crystal, space group, system, experiment, functional, computed E_g (direct) [eV]
ZnSnO3, R32, +1.2% biaxial strain in the (0001) plane, "unstrained ZnSnO3 (R-3): band gap 3.7 eV (powder, optical absorption)", GLLB-SC, 2.738